Simulation summary

Compound, Space group, Case, Functional, Remark, Result, experiment
Al2 In4 N3 Sb3, "P3m1, #156", -, LDA, doubtful: it includes the strain energy of another functional's geometry, formation energy from the elements 0.0 eV per atom, -
Mo3In, P4/mmm, on the lattice of Ta3In, r²SCAN+SOC, -, DOS within ~0.2 eV of EF 0.661 states/eV per atom; mean magnitude of the group velocity on the Fermi surface 3.304 10⁵ m/s, -
Al1 Co2 V1, "Fm-3m, #225", -, r²SCAN+rVV10, -, net spin moment 0.5 μ_B/atom, "saturation moment per atom = 0.412 μB (L2_1/B2, partial B2 disorder)"
La2 Ni1 Sb1, "Amm2, #38", -, LDA, -, DOS within ~0.2 eV of EF 1.007 states/eV per atom; mean magnitude of the group velocity on the Fermi surface 2.081 10⁵ m/s, -
B4 Hf1 Mo1, "Immm, #71", -, MACE-MPA-0 (machine-learned potential), -, bulk modulus 266 GPa, -
AlLaCu, P4/nmm, -, HSE06, -, calculated E_gap 0.0 eV, -
Ca1 N4 Si2 Zn1, "I-4, #82", -, PBEsol, -, c33 151.8 GPa; c44 126.0 GPa; νH 0.300; aggregate compressional wave velocity VP 8.046 km s⁻¹; polycrystalline transverse sound velocity 4.303 km s⁻¹; Debye temperature from elastic wave velocities 639.6 K, -
L12 FePd3, "Pm-3m, #221", at 5 GPa, r2SCAN, -, softest optical mode frequency at q = 0 (negative if unstable) 139.1 cm^-1, -
MgYPdCu, F-43m, -, SevenNet-l3i5 (machine-learned potential), -, softest optical mode frequency at q = 0 (negative if unstable) 73.97 cm^-1, -
Hg2 Se3 Te1 Zn2, "C2, #5", -, HSE06, -, calculated E_gap 0.9 eV, -
F6 Ga1 In1 Mn1, "P312, #149", (0001) in-plane biaxial strain of +1.5%, PBEsol0, -, calculated E_gap 5.1 eV, -
Ge4 Ta3 Ti1 Zr4, "I-42m, #121", -, HSE06, -, c33 326.2 GPa; c44 94.36 GPa; νH 0.276; aggregate compressional wave velocity VP 5.341 km s⁻¹; polycrystalline transverse sound velocity 2.969 km s⁻¹; Debye temperature from elastic wave velocities 372.8 K, -
F3 O3 Rb3 W1, "R3, #146", -, HISS, -, c33 35.97 GPa; c44 17.30 GPa; νH 0.317; aggregate compressional wave velocity VP 3.277 km s⁻¹; polycrystalline transverse sound velocity 1.698 km s⁻¹; Debye temperature from elastic wave velocities 211.3 K, -
Pb2 Se4 Sn1 Zn1, "Pm, #6", -, PBEsol, -, formation energy from the elements -0.4 eV per atom, -
Lu1 Na1 Te2, "R-3m, #166", -, PET-MAD-S 1.6 (machine-learned potential), -, cell volume per atom 30 Å^3/atom, -
ZnCd5S4Se2, Cm, -, PBEsol, -, reciprocal of the direction-averaged inverse hole effective mass 0.277 mₑ; G_VRH 18.17 GPa; Hill Young's modulus EH 49.48 GPa; νH 0.361; aggregate compressional wave velocity VP 4.054 km s⁻¹, -
S5 Se1 Zn6, "P-62m, #189", -, LDA, -, formation energy from the elements -0.7 eV per atom, -
Mg1 Se2 Zn1, "Pmn21, #31", -, PET-OMAD-S (machine-learned potential), doubtful: it relaxed to a cell whose proportions differ from the given one's by over 8%, formation energy from the elements -0.9 eV per atom, -
Ac1 Cs1 Se2, "P63/mmc, #194", -, r2SCAN, -, effective mass of electrons 0.56 mₑ, -
Ag1 La1 Pt4, "P-6m2, #187", -, r2SCAN, -, ρλ figure of merit for c-axis transport 16.60 10⁻¹⁶ Ω m², -
In1 N5 Sc3 Y1, "R3m, #160", -, PBEsol, -, cell volume per atom 12 Å^3/atom, -
Cu1 Mg6 Pd2, "P-3m1, #164", -, HISS, -, DOS within ~0.2 eV of EF 0.300 states/eV per atom, -
Sr2PdPtPb6, Amm2, -, PET-OMAD-S (machine-learned potential), without LO-TO splitting, maximum zone-center phonon frequency (no LO-TO splitting) 162 cm^-1, -
Be1 C1 N2, "I-4m2, #119", -, r2SCAN, doubtful, reciprocal of the direction-averaged inverse hole effective mass 0.760 mₑ, -
Lu1 Na1 O2, "P63/mmc, #194", under uniaxial strain of +2% in the [1-100] direction, PBEsol, -, ΔE vs. the undeformed cell 3.593 meV/atom; uniaxial tensile stress (negative in compression) 4.346 GPa, -
NbSnS2Se2, P-3m1, "+2.4% biaxial strain in the (0001) plane, other dimensions held", rVV10, -, softest optical mode frequency at q = 0 (negative if unstable) 27.27 cm^-1, -
YScPdPt, Amm2, on the lattice of YScPdCu, r2SCAN, -, calculated E_gap 0.0 eV, -
CdAlSbS, R3m, -, PET-OMAD-S (machine-learned potential), doubtful, "average lattice thermal conductivity at 300 K 8.036 W m-1 K-1; lattice thermal conductivity perpendicular to the c axis at 300 K 8.566 W m-1 K-1; phonon thermal conductivity along the c-axis at 300 K 6.976 W m-1 K-1; isotopically pure lattice thermal conductivity κ_pure at 300 K, averaged over x, y and z 8.195 W m-1 K-1", -
Al1 Ga1 Po1 Se4, "I-4, #82", -, DSH, -, calculated E_gap 2.4 eV, -
Al1 Ga3 N4, "Amm2, #38", under uniaxial strain of -1.5% in the [001] direction, r2SCAN, -, first-shell Al bond distance (max.) 1.903 angstrom; mean transverse strain ε_trans 0.540 %, -
rocksalt CdSe, -, (110) in-plane biaxial strain of +2.4%, vdW-DF-cx, -, cell volume per atom 23 Å^3/atom, unstrained CdSe (P63mc): volume = 28.05 Å³/atom (diffraction)
Ag1 La1 Mo2 O8, "I-4, #82", (001) in-plane biaxial strain of -1.5%, r2SCAN, -, calculated E_gap 2.8 eV, -